- C15 LuRh2 [Fd-3m]: rVV10 mean atomic volume 17.8 Å³ per atom [observed: volume = 16.58 Å³/atom (diffraction)]
- monoclinic CuF2: vdW-DF3-opt2 mean atomic volume 11.7 Å³ per atom [observed: volume = 11.57 Å³/atom (diffraction)]
- L12 Pd3La [Pm-3m, No. 221]: r2SCAN mean atomic volume 18.7 Å³ per atom [observed: volume = 18.85 Å³/atom (diffraction)]
- half-Heusler SnIrMn: PBE mean atomic volume 19.4 Å³ per atom [observed: volume = 19.69 Å³/atom (diffraction)]